With r²SCAN+rVV10, at 300 K with vibrations, we obtain for ZnAlPS (Pmm2) an equilibrium volume at 300 K (r2SCAN + phonons) of 20.00 Å^3/atom. With r²SCAN, at 300 K with vibrations, we obtain for CeHf₃O₈ (P1) an equilibrium volume at 300 K (r2SCAN + phonons) of 11.92 Å^3/atom. When Nb4N5 (I4/m) is measured, the volume is 11.28 Å³/atom (diffraction). Calculations on Nb4N5 (I4/m) with r²SCAN, at 300 K with vibrations yield an equilibrium volume at 300 K (r2SCAN + phonons) of 11.36 Å^3/atom. Experimentally, Ca2RuO4 (Pbca) has a volume of 12.69 Å³/atom (diffraction). Calculations on Ca₂RuO₄ (P2₁/c) with r²SCAN, at 300 K with vibrations yield an equilibrium volume at 300 K (r2SCAN + phonons) of 12.67 Å^3/atom. Calculations on Cu₂InBSe₄ (I4̄) with r²SCAN, at 300 K with vibrations yield an equilibrium volume at 300 K (r2SCAN + phonons) of 20.83 Å^3/atom. With r²SCAN, at 300 K with vibrations, we obtain for L21 ScCu₂Al an equilibrium volume at 300 K (r2SCAN + phonons) of 14.81 Å^3/atom. With r²SCAN, at 300 K with vibrations, we obtain for Cs2Li2SiO4 (P-1) an equilibrium volume at 300 K (r2SCAN + phonons) of 16.31 Å^3/atom.